1. KInW2O8 in P-3m1: DFT-r2SCAN bandgap (r2SCAN, SOC not included) 5.20 eV
2. Rb2PbZn2Se4 in C2/m: DFT-r2SCAN bandgap (r2SCAN, SOC not included) 1.69 eV
3. Na3Li2TcO6 in C2/m: DFT-r2SCAN bandgap (r2SCAN, SOC not included) 1.74 eV
4. Ca2Ag3AsO6 in C2/m: DFT-r2SCAN bandgap (r2SCAN, SOC not included) 1.38 eV
5. Tl6WO12 in R-3: DFT-r2SCAN bandgap (r2SCAN, SOC not included) 0.55 eV
6. SrAg2MgCl6 in R3: DFT-r2SCAN bandgap (r2SCAN, SOC not included) 3.26 eV
7. CuP4S3Br in Cmce: DFT-r2SCAN bandgap (r2SCAN, SOC not included) 1.78 eV
8. K2HgBr2F2 in I4/mmm: DFT-r2SCAN bandgap (r2SCAN, SOC not included) 2.46 eV
9. TlAlF4 in C2/c: DFT-r2SCAN bandgap (r2SCAN, SOC not included) 4.93 eV
10. C19H14IN in P-1: DFT-r2SCAN bandgap (r2SCAN, SOC not included) 2.42 eV
11. Na3Ca3AlP4 in P63mc: DFT-r2SCAN bandgap (r2SCAN, SOC not included) 1.55 eV
12. In3GaO6 in Ia-3: DFT-r2SCAN bandgap (r2SCAN, SOC not included) 1.78 eV
13. K2PdBr4Cl2 in C2/m: DFT-r2SCAN bandgap (r2SCAN, SOC not included) 0.74 eV
14. AgBiOSe in P4/nmm: DFT-r2SCAN bandgap (r2SCAN, SOC not included) 0.75 eV; vs measured: band gap = 0.95 eV (powder, diffuse reflectance)
15. CaSn2S4 in Ama2: DFT-r2SCAN bandgap (r2SCAN, SOC not included) 1.55 eV
16. AgScSnSe3 in Cmcm: DFT-r2SCAN bandgap (r2SCAN, SOC not included) 0.95 eV
17. ScSAt in Pmmn: DFT-r2SCAN bandgap (r2SCAN, SOC not included) 1.55 eV
18. C16H14N4O2S in P-1: DFT-r2SCAN bandgap (r2SCAN, SOC not included) 2.88 eV
19. Mg2NiO4 in Imma: DFT-r2SCAN bandgap (r2SCAN, SOC not included) 0.58 eV
20. Mg3Hg2Se5 in I-4m2: DFT-r2SCAN bandgap (r2SCAN, SOC not included) 1.01 eV
21. PbHg2UO6 in R-3: DFT-r2SCAN bandgap (r2SCAN, SOC not included) 1.54 eV
22. CaLa2Ta2N6 in I4/mmm: DFT-r2SCAN bandgap (r2SCAN, SOC not included) 0.29 eV
23. C5H11NO5S in P-1: DFT-r2SCAN bandgap (r2SCAN, SOC not included) 5.75 eV
24. Rb2Na3IO6 in C2/m: DFT-r2SCAN bandgap (r2SCAN, SOC not included) 2.86 eV
25. InHfF5 in P21/c: DFT-r2SCAN bandgap (r2SCAN, SOC not included) 3.52 eV
26. BaZnMo2O8 in P-3m1: DFT-r2SCAN bandgap (r2SCAN, SOC not included) 4.55 eV
27. PSe in C2/m: DFT-r2SCAN bandgap (r2SCAN, SOC not included) 1.28 eV
28. BaW2TeO9 in P21: DFT-r2SCAN bandgap (r2SCAN, SOC not included) 3.68 eV
29. KAgSn2Cl6 in P1: DFT-r2SCAN bandgap (r2SCAN, SOC not included) 3.27 eV
30. MgAl3SiO6(BO3) in Pnma: DFT-r2SCAN bandgap (r2SCAN, SOC not included) 5.58 eV
31. Ag2HgGeSe2S2 in Fmm2: DFT-r2SCAN bandgap (r2SCAN, SOC not included) 0.24 eV
32. Ba2(OH)2IBr in P3m1: DFT-r2SCAN bandgap (r2SCAN, SOC not included) 4.22 eV